formula, space group, case, lab value, functional, result
WCu₃O₅, Pc, -, -, r2SCAN+U, computed smallest direct gap 0.40 eV
MoTaRhO₇, P1̄, -, -, r2SCAN+rVV10, average volume per atom 11 Å³/atom
LiAuSe2, C2/m, -, -, r2SCAN+rVV10, formation energy -0.5 eV/atom
Ca₄SrBa₃Si₄, Pm, -, -, r2SCAN meta-GGA, average volume per atom 32 Å³/atom
Fe₂MnNi₃O₈, Imma, -, -, r2SCAN+U, mass density 5.45 g cm⁻³; E_hull (compound itself excluded from the hull) 13 meV/atom
AgNbS2, P63mc, -, -, r2SCAN+rVV10, magnetic moment per atom 0.0 μ_B/atom
Ga₂O₃, Pnma, no spin, "Ga2O3 (C2/m): volume 10.44 Å³/atom (273 K, diffraction)", r2SCAN+rVV10, average volume per atom 11 Å³/atom
Mo₄Fe₄Li₃NaO₂₀, Cm, -, -, r2SCAN+U, formation energy -1.9 eV/atom